First-principles data

Cd4S2SeTe [R3m], +1.5% uniaxial strain along [1-100]; r2SCAN0+SOC; volume 28.3 Å³/atom
SiO2 [Pna2_1]; DFT-r2SCAN; volume 14.7 Å³/atom; vs measured: SiO2 (P3221): volume = 13.03 Å³/atom (diffraction)